1. O8 Sn7 Zn1 [Pmm2, no. 25], (001)-plane biaxial strain: -1.5%, cell clamped out of plane: HSE06@PBE theoretical minimum direct band gap 1.768 eV
2. In1 S1 Sb1 Te2 [R3m, no. 160]: HSE06@PBE (remark: doubtful: the step to a band edge, which was taken from another method's bands, may not hold here) theoretical minimum direct band gap 0.602 eV
3. Ca3ZnO4 [P-6m2]: PBE theoretical minimum direct band gap 2.227 eV
4. Hf1 O6 Sr2 Zr1 [P4/mmm, no. 123], at 6 gigapascals: PBE theoretical minimum direct band gap 3.676 eV
5. Al2 As1 Sb1 [R3m, no. 160], (0001)-plane biaxial strain: +1.6%, cell clamped out of plane: PBE+D3 theoretical minimum direct band gap 0.260 eV
6. Al4 N1 P2 Sb1 [P-4m2, no. 115]: PBE (remark: doubtful: the gap is so narrow that the bands may be crossed or inverted) theoretical minimum direct band gap 0.099 eV
7. 14H-SiC: r²SCAN theoretical minimum direct band gap 3.340 eV; vs expt.: SiC (3C, F-43m): smallest direct gap = 6.0 eV (298 K)
8. beta-K2SO4-type Ba2SiO4: r²SCAN+D3(BJ) theoretical minimum direct band gap 5.443 eV
9. beta-LiGaO2, biaxially strained by +0.5% in the (010) plane: mBJ theoretical minimum direct band gap 5.310 eV; vs expt.: unstrained LiGaO2 (Pna21): band gap = 5.2 eV
10. Cl4 Hf1 [C2/c, no. 15]: PBE+D3(BJ) theoretical minimum direct band gap 3.886 eV
11. Mg1 O2 Zn1 [R-3m, no. 166]: PBE theoretical minimum direct band gap 2.716 eV; vs expt.: Mg1 O2 Zn1 (alloy, P63mc): band gap = 4.5 eV (film)
12. ZnGePSb [I212121]: PBEsol (remark: doubtful: the gap is so narrow that the bands may be crossed or inverted) theoretical minimum direct band gap 0.048 eV